Computed values

According to r²SCAN+rVV10, the (10-1) surface of Al2Zr3P8O24F10 (P-1) has a γ$_{surf}$ of 0.18 J m⁻².

At the r²SCAN level, trigonal Al$_{2}$Mn$_{6}$MoTi$_{3}$ (P3m1) shows a bulk modulus B$_{0}$ of 93 GPa.

According to r²SCAN, a monoclinic V$_{7}$LiAs$_{8}$(11$\bar{1}$) slab (C2/m) has a γ$_{surf}$ of 1.32 J m⁻².

According to r²SCAN, monoclinic In$_{3}$ScO$_{3}$ (C2/m) has a crystallographic density D$_{x}$ of 5.51 g/cm3, a decomposition energy (negative if stable) of 237 meV per atom, an atomisation energy per atom of 4.62 eV atom⁻¹ and a Fermi-level density of states of 0.19 per eV per atom.

At the r²SCAN level, SrAlO2F (P-421m) shows an E$_{f}$ of -3.47 eV atom⁻¹.

According to r²SCAN, orthorhombic Mo$_{2}$Ta$_{2}$SiB$_{6}$ (Cmmm) has a net spin moment of 0.00 μ_B/atom.

According to AFQMC on the volume (with the RPA's size correction), xenotime-type scandium arsenate has an auxiliary-field QMC bulk modulus B of 158 GPa, a volume from auxiliary-field quantum Monte Carlo of 11.44 Å³/atom and an AFQMC volume correction of -0.8 %.

At the r²SCAN level, monoclinic potassium aurate (P2$_{1}$/c) shows a mean atomic volume of 16.1 Å³/atom. As measured, KAuO2 (Pmmm) has a volume of 15.75 Å³/atom (diffraction).

At the r²SCAN level, trigonal Ir$_{2}$NiO$_{6}$ (P321) shows a shear modulus μ of 117 GPa and an E-modulus of 303 GPa.

At the r²SCAN level, an orthorhombic Cr$_{2}$CdSeS$_{3}$(110) slab (Imm2) (remark: may be polar) shows a γ$_{surf}$ of 0.79 J m⁻².

At the r²SCAN+U level, CuCoO2 (C2/m) shows a maximum atomic magnetic moment μ$_{max}$ of 2.55 μB and an energy by which FM order is favored over the best competing order of -92.3 meV per magnetic atom.

According to the RPA on two polymorphs, trigonal terbium trihydride has a change in the energy above the starting phase on going from DFT to RPA of 0.0 meV per atom and a ΔE$_{RPA}$ relative to the initial structure of 0.0 meV per atom.

According to r²SCAN+U, monoclinic CoSrO$_{2}$F (P2$_{1}$/m) has a net spin moment of 0.00 μ_B/atom.

According to r²SCAN+rVV10, tetragonal Zn$_{5}$CN$_{2}$ (I$\bar{4}$m2) has a mean atomic volume of 11.8 Å³/atom.

At the r²SCAN level, tetragonal Ni$_{2}$MnV$_{5}$ (P$\bar{4}$m2) shows a mean atomic volume of 12.4 Å³/atom.

At the r²SCAN level, cubic Sc$_{2}$BaO$_{4}$ (Fd$\bar{3}$m) shows a net spin moment of 0.00 μ_B/atom.

At the r²SCAN+U+rVV10 level, monoclinic FeRhO$_{6}$S (Pm) shows a crystallographic density D$_{x}$ of 4.93 g/cm3, a decomposition energy (negative if stable) of 29 meV per atom and a Fermi-level density of states of 0.08 per eV per atom.

According to r²SCAN+U, monoclinic ScCoCuF$_{7}$ (P2$_{1}$/c) has a crystallographic density D$_{x}$ of 4.08 g/cm3 and a decomposition energy (negative if stable) of 65 meV per atom.

At the HSE06+D3 level, beta-TeO2 (Pbca) shows a calculated E$_{g}$ of 3.34 eV. In experiments on TeO2 (Pbca), the optical gap is 3.7 eV (optical absorption).

According to r²SCAN+U, monoclinic ZrPdCoO$_{6}$ (P2/c) has a crystallographic density D$_{x}$ of 5.76 g/cm3 and a decomposition energy (negative if stable) of 141 meV per atom.

According to r²SCAN+U, NiPdF4 (Pmn21) has a calculated direct band gap of 1.48 eV.

According to r²SCAN, tetragonal InAuTe$_{2}$ (I$\bar{4}$2m) has a shear modulus μ of 8 GPa and an E-modulus of 21 GPa.

At the r²SCAN with independent particles and HSE06's gap level, triclinic Rb$_{5}$GeO$_{3}$N$_{2}$H$_{3}$ (P$\bar{1}$) (gap: HSE06, wavelength: 589, thickness: 500) shows a polarization-dependent absorption edge shift of 0.85 eV, an optical absorption coefficient α at 589 nm of 0.00 per μm, a photovoltaic efficiency limit for an absorber thickness of 500 nm of 2.2 %, an independent-particle electronic dielectric constant of 2.74 and a constringence of 23.6.

At the r²SCAN+DMFT at 600 K with a fixed double counting, paramagnetic level, hexagonal FeTiGe (P$\bar{6}$2m) (double counting: fixed, bands: r2scan, kelvin: 600) shows a gap in the paramagnetic DMFT spectral function of 0.0 eV, a DMFT long-time local moment along one axis in the paramagnetic state, maximum over sites of 0.93 μB and a highest DMFT-calculated instantaneous local moment along the quantization axis of 1.91 μB.